Compound & Symmetry & Case & expt. & Theory & Result \\
\hline
SiGe & C2/c & - & - & Tersoff (force field) & atomic volume 21.3 Å^3/atom \\
orthorhombic Ta2WMoS8 & Pmm2, #25 & -3% biaxial strain in the (010) plane & - & PBE+D3(BJ) & N(E) within ~0.4 eV of EF 0.434 states/eV per atom \\
HfTi2Se6 & - & sheet, -1.2% uniaxial strain in its plane, at right angles to a shortest lattice vector & - & DFT (PBEsol) & E_vac − EF 5.29 eV \\
WC-type molybdenum phosphide & - & -3% biaxial strain in the (10-10) plane & unstrained MoP (P-6m2): volume 14.35 Å³/atom (diffraction) & revPBE & atomic volume 14.2 Å^3/atom \\
trigonal B2NSb & P3m1, #156 & - & - & r2SCAN meta-GGA & formation energy from the elements 0.79 eV atom⁻¹ \\
trigonal Ce2GdO3 & P-3m1, #164 & - & - & WC & net magnetic moment μ 1.12 μB/atom \\
monoclinic Sr2ScNbO6 & C2/c, #15 & - & - & DFT (PBEsol) & atomic volume 12.9 Å^3/atom \\
monoclinic Lu4Ag2LiCuS8 & Cm, #8 & -2.25% biaxial strain in the (001) plane & - & DFT (PBEsol) & maximum first-shell Ag–neighbour separation r_max 2.538 Å; out-of-plane strain normal to (001) 1.865 % \\